First-principles data

ZnTaO3F (P21) by G0W0 with spin-orbit coupling => computed bandgap energy 5.8 eV
Cs3TlF6 (P21/c) by hybrid DFT (HSE06) => computed bandgap energy 5.7 eV
BaSiN2 (C2/c) by hybrid DFT (HSE06) => computed bandgap energy 3.3 eV [observed: BaSiN2 (Cmce): band gap = 4.1 eV (powder, diffuse reflectance)]
BaSrI4 (P21/m) by HSEsol => computed bandgap energy 4.6 eV